{"formula": "Ge2TeSe", "sg": "Pm", "xc": "DFT-PBEsol", "V/N [Å^3/atom]": 25.3}
{"formula": "Al3In2GaP3As3", "sg": "Cm, No. 8", "xc": "DFT-PBEsol", "V/N [Å^3/atom]": 23.1}
{"formula": "HfZrTi2O8", "sg": "Pm, No. 6", "xc": "PET-MAD-S 1.6 (machine-learned potential)", "V/N [Å^3/atom]": 10.8}
{"formula": "B2 CuPd", "xc": "DFT-PBEsol", "V/N [Å^3/atom]": 13.1, "experiment": "volume = 13.34 Å³/atom (diffraction)"}
{"formula": "InGaS3", "sg": "R3c, No. 161", "xc": "PET-OMat-S (machine-learned potential)", "V/N [Å^3/atom]": 20.8}
{"formula": "In2Ga2As3Sb", "sg": "Pm, No. 6", "xc": "DFT (LDA)", "V/N [Å^3/atom]": 26.1}
{"formula": "Pd2NiIr5Si8", "sg": "Cm, No. 8", "xc": "DFT-PBEsol", "V/N [Å^3/atom]": 14.0}
{"formula": "YCI", "sg": "C2/m", "xc": "DFT (LDA)", "V/N [Å^3/atom]": 23.1, "experiment": "volume = 24.03 Å³/atom (diffraction)"}